Calculated properties

Formula, Space group, System, observed, Method, Remark, Result
AsCuEu2F2, R3m, -, -, r2SCAN, -, cell volume per atom 19 Å^3/atom
F6HgSn, R-3, -, -, r2SCAN, -, crystallographic density Dx 5.91 g/cm^3; ΔE vs. competing phases -32 meV per atom; atomization energy per atom 3.42 eV/atom
BaTi2Rh2, I4/mmm, -, -, r2SCAN, -, surface energy of the most stable facet and termination 0.07 J m-2; work function of the most stable termination of the lowest-energy surface 2.04 eV
Bi2Cl9Cs3, P-3m1, -, Bi2Cl9Cs3 (Pnma): density 3.848 g/cm³ (298 K), r2SCAN+rVV10, -, crystallographic density Dx 4.08 g/cm^3; ΔE vs. competing phases -10 meV per atom; atomization energy per atom 3.17 eV/atom
Cs2I4Te, P4/mmm, -, -, HSE06, -, calculated bandgap 1.9 eV
AcB2Ir2, Fddd, -, -, PBE, -, cell volume per atom 16 Å^3/atom
Ga2La, P6/mmm, (10-12) surface plane, -, PBE, -, E_surf 1.1 J m-2
isolated Sn center in HfO2:Sn for Δμ(O) = −4 eV, -, -, -, "VASP (HSE06 single points, Freysoldt)", -, thermal trap depth of the first electron 0.770 eV; optical trap energy of the first electron 1.93 eV; E_bind 0.000 eV
4H polytype of SiC containing 10^18.9 Al dopant atoms/cm³ after growth at 1525 °C with anion share 1, -, -, -, HSE06 defect energies in mass action, -, base-10 logarithm of the hole concentration per cm³ 17.74; log10 of the compensating charge density in e/cm³ 14.19; supersaturation (μ − μ_sat) -0.284 eV
AgGeLu, P-62m, (11-21) surface plane, -, "PET-MAD (on structures that it relaxed, not DFT)", -, "MLIP activation barrier Ea for NH3 dissociation from the gas phase at MLIP-optimized geometries 0.00 eV; NH3 dissociation barrier from the adsorbed state, with energies and relaxed structures from a machine-learned interatomic potential 0.97 eV"
Br6Cu2Hf, C2/m, (130) surface plane, -, rev-vdW-DF2, -, E_surf 0.1 J m-2
"aluminum-doped 4H-SiC with a doping concentration of 10^20.4 cm⁻³, annealed at 1200 °C after growth at 2200 °C, an anion share of 1 and a hydrogen pressure of 10^−1 bar", -, -, -, VASP (PBEsol with hybrid band edges), "hydrogen from H2 or its compound with the anion, whichever gives it the lower chemical potential; in holes, at the solubility limit", base-10 logarithm of the doping limit per cm³ 18.02
BO3Tl3, P63/m, -, -, r2SCAN+rVV10, -, crystallographic density Dx 8.26 g/cm^3; ΔE vs. competing phases -38 meV per atom; atomization energy per atom 4.59 eV/atom
Pd5B2, C2/c, -, volume 12.29 Å³/atom (diffraction), r2SCAN, -, cell volume per atom 12 Å^3/atom
clausthalite (PbSe), -, -, "formation enthalpy -99.5 kJ/mol (298.15 K, recalculated from 473-573 K data, electrochemical cell)", r2SCAN+rVV10, -, E_form -0.7 eV/atom
O2RbY, P63/mmc, -, -, r2SCAN, -, calculated lowest direct bandgap 4.56 eV